Calculated properties

DFT (r2SCAN) predicts that trirutile lithium hexafluorotitanate has a bulk modulus of 57 GPa. DFT (PBE) gives ZnSiN₂ (zinc silicon nitride) (P3m1, No. 156) a lattice constant a of 3.073 Å, a lattice constant c of 5.271 Å, a density of 4.681 g/cm³ and a mean distance to the nearest neighbour of 1.792 Å. HSE06@PBE predicts that the zinc cadmium gallium selenide ZnCdGa₄Se₈ (C2, No. 5) has a theoretical band gap of 2.29 eV. DFT (PBEsol) predicts that Fe₂CoNi intermetallic (P6̄m2, No. 187) (remark: doubtful) has a density of states within about 0.2 eV of the Fermi level of 1.438 states/eV per atom and a spin polarisation near the Fermi level of -5.09 %. r2SCAN+rVV10 gives In1 S2 Se2 Ta1 (Pm, No. 6) a theoretical smallest direct gap of 0.436 eV. DFT (PBEsol) gives TaWRu₂ intermetallic (Pmmm, No. 47) an energy of formation of -0.04 eV per atom. DFT (PBE) predicts that wurtzite copper(I) chloride (P6₃mc, No. 186) (remark: without LO-TO splitting) has a top optical phonon of 247 cm⁻¹. Experimentally, CuCl (F-43m) has a highest zone-centre phonon of 166 cm⁻¹ (4.2 K, inelastic neutron scattering). DFT (PBE) predicts that Al4 As3 Sb1 (P4̄3m, No. 215) (remark: without LO-TO splitting) has a top optical phonon of 376 cm⁻¹. DFT (r2SCAN) gives SnCSi6 (R3m) (+1.5% biaxial strain in the (0001) plane, other dimensions held) (remark: doubtful) a density of states within about 0.2 eV of the Fermi level of 0.057 states/eV per atom. DFT (r2SCAN) gives the lithium bismuth niobium oxide Li₂BiNbO₆ (P4/m, No. 83) a volume of 12.0 Å³ per atom. HSE06@PBE gives Se3 Te1 W2 (P3̄m1, No. 164) (P-3m1 order with 20% unlike pairs) a theoretical band gap of 0.89 eV. DFT (LDA) predicts that Sb2 Se2 Te1 (R3m, No. 160) (+3% biaxial strain in the (0001) plane) has a lowest optical phonon at the zone centre (negative if imaginary) of 54.34 cm⁻¹. DFT (LDA) gives the lanthanum yttrium aluminum oxide La₂YAlO₆ (R3̄, No. 148) a lowest optical phonon at the zone centre (negative if imaginary) of 75.45 cm⁻¹, a mean electronic relative permittivity of 4.773, a long-wavelength refractive index (mean over directions) of 2.185 and a birefringence (extraordinary less ordinary index) of -0.107. DFT (PBEsol) predicts that cubic rhenium trioxide (Pm3̄m, No. 221) (+1.5% biaxial strain in the (110) plane) has a mean Fermi velocity of 8.439 10⁵ m/s, an energy relative to the unstrained cell of 7.849 meV/atom and a mean in-plane stress, positive in tension of 6.458 GPa. EAM (force field) gives Fe₂Pt₃Ni₃ intermetallic (P4mm, No. 99) (+1.5% biaxial strain in the (001) plane) a volume of 12.2 Å³ per atom. DFT (LDA) predicts that Hg1 Se3 Si1 (Cm, No. 8) (at 1.5 GPa) has a density of states within about 0.2 eV of the Fermi level of 0.077 states/eV per atom. DFT (PBE) gives MgCdZn2Te4 (Pm) (-2.25% biaxial strain in the (001) plane) a lattice constant a of 6.218 Å, a lattice constant b of 4.392 Å, a lattice constant c of 9.215 Å, a density of 5.132 g/cm³, a mean distance to the nearest neighbour of 2.698 Å and a shortest distance from Zn to its first shell of neighbours of 2.665 Å. DFT (LDA) gives the molybdenum vanadium sulfide MoVS₄ (P6̄m2, No. 187) (at 0.5 GPa) a net moment of 0.00 μB per atom. revPBE predicts that Cs2 Hg1 O6 S2 (R3̄m, No. 166) (remark: doubtful: it relaxed to a cell whose proportions differ from the given one's by over 8%) has a mean electron mass of 0.44 electron masses. HSEsol gives the cadmium zinc selenide CdZnSe₂ (P3m1, No. 156) (on the lattice of CdZnS2) a theoretical smallest direct gap of 2.065 eV. Experiment gives unstrained CdZnSe2 (alloy, F-43m) a band gap of 2.1 eV (experimental value quoted from Adachi's 2009 compilation). DFT (LDA) gives Bi1 Ge1 Mg10 (C2, No. 5) (+1.6% biaxial strain in the (001) plane) a density of states within about 0.4 eV of the Fermi level of 0.419 states/eV per atom and a mean in-plane stress, positive in tension of 1.040 GPa. DFT (r2SCAN) predicts that Re1 S1 Se1 (P6̄m2, No. 187) has a density of states within about 0.2 eV of the Fermi level of 0.818 states/eV per atom. DFT (PBEsol) gives alpha-quartz silica (-3% biaxial strain in the (0001) plane) a strain normal to the (0001) plane of 0.619 %. PET-OMAD-S (machine-learned potential) gives C2 Nb1 Si1 (P3m1, No. 156) (+2% uniaxial strain along [11-20]) an energy relative to the unstrained cell of 4.085 meV/atom and a uniaxial stress, positive in tension of 5.285 GPa.